Calculated properties

LDA predicts that a body-centered cubic molybdenum(0 0 1) slab (7.8 Å slab) has an electronic density of states near the Fermi level (within about 0.2 eV) of 1.360 states/eV per atom.
PET-OMAD-S+D3(BJ) (machine-learned potential) gives Ga-site Cd in GaIn$_{2}$P$_{2}$As [#156] (site fraction 1/4) a ΔE$_{sub}$ of 1.1 eV.
RPBE predicts that a (1 0 0)-oriented surface of TiSe (titanium monoselenide) [#62] (12.8 Å slab) has a vacuum work function of 4.6 eV.
GGA-PBEsol predicts that a (11$\bar{2}$0)-oriented surface of indium gallium aluminum oxide (In$_{2}$GaAlO$_{6}$) [#148] (7.9 Å slab) has an average nearest-neighbor distance of 1.927 Å, a distance between the top and bottom atomic planes of the slab of 7.165 Å and a shortest nearest-neighbor distance of 1.803 Å.
Experimentally, bulk TiO2 (anatase, I41/amd) has a smallest direct gap of 3.5 eV. B3LYP gives a (0 0 1)-oriented surface of TiO$_{2}$ (titanium dioxide) [#62] (18.1 Å slab) a calculated min. direct gap of 4.446 eV.
LDA gives a L21 Co$_{2}$ZnGe(1 1 0) slab (6.0 Å slab) a surface energy per unit area of 1.8 J/m2.
GGA-PBEsol predicts that a (0 1 0)-oriented surface of CrTaO$_{4}$ (chromium tantalate) [#65] (6.6 Å slab) has an electron affinity (EA) of 4.5 eV.
When In0.5Al0.5P (zincblende random alloy, F-43m) is measured, the smallest direct gap is 2.6 eV (film, low-temperature optical absorption). PBE0@PBE gives a CuPt-ordered In$_{0.5}$Al$_{0.5}$P(11$\bar{2}$0) slab [#160] (6.0 Å slab) a calculated VBM–CBM gap of 1.9 eV.
Stillinger-Weber (force field) gives Cd$_{3}$Hg$_{3}$Se$_{2}$STe$_{3}$ [#8] a speed of sound (shear waves, polycrystal) of 1.703 km s⁻¹ and a Debye temperature derived from elastic moduli of 182.1 K.
r²SCAN gives a (1 0 0)-oriented surface of HfGeO$_{4}$ (hafnium germanate) [#65] (6.5 Å slab) a surface energy per unit area of 0.9 J/m2.
LDA predicts that a tetragonal germanium dioxide(1 0 0) slab (20.1 Å slab) has a surface energy per unit area of 1.3 J/m2.
GGA-PBE predicts that Al5Cu4Ni [C2/m] has a volume per atom of 14 Å^3/atom.